Computed values

Ba2BiTaO6 (Amm2) by WC (remark: doubtful: it includes the strain energy of another functional's geometry) => formation enthalpy -2.57 eV atom⁻¹
ScTaO4 (P21) by DFT-LDA (remark: doubtful: it includes the strain energy of another functional's geometry) => formation enthalpy -3.60 eV atom⁻¹
InGa3Al2Sb6 (Cm) by PET-MAD-S 1.6 (machine-learned potential) => formation enthalpy -0.23 eV atom⁻¹
Cr3Ga (Pm-3n) by WC (remark: doubtful: it includes the strain energy of another functional's geometry) => formation enthalpy -0.02 eV atom⁻¹; vs measured: formation enthalpy -47.1 kJ/mol (give or take 0.019, by high-temperature direct synthesis calorimetry)
Tl3RuF6 (Fm-3m) by DFT (PBE) => formation enthalpy -1.68 eV atom⁻¹
CsCu2I3 (Cmcm) by revTPSS (remark: doubtful: it includes the strain energy of another functional's geometry) => formation enthalpy -0.66 eV atom⁻¹
TiO2-II (Pbcn) by DFT (PBEsol) (remark: doubtful: it includes the strain energy of another functional's geometry) => formation enthalpy -3.13 eV atom⁻¹; vs measured: TiO2 (phase not stated): formation enthalpy -218 kcal/mol (291 K, crystalline)
NbNiSi (F-43m) by DFT (PBE) => formation enthalpy -0.38 eV atom⁻¹
CaSeO4 (F-43m) by DFT (PBE) => formation enthalpy -1.20 eV atom⁻¹; vs measured: CaSeO4 (phase not stated): formation enthalpy -265.25 kcal/mol (298 K)
ordered Sn2.5Ge0.5C2 (R3m) by PET-OMat-S (machine-learned potential) (remark: doubtful: it includes the strain energy of another functional's geometry) => formation enthalpy 0.74 eV atom⁻¹
Co3Ge2Se2 (R-3m) by PET-OMat-S (machine-learned potential) => formation enthalpy -0.10 eV atom⁻¹
Y2Bi2AsCl (P3m1) by optB88-vdW (remark: doubtful: it includes the strain energy of another functional's geometry) => formation enthalpy -0.83 eV atom⁻¹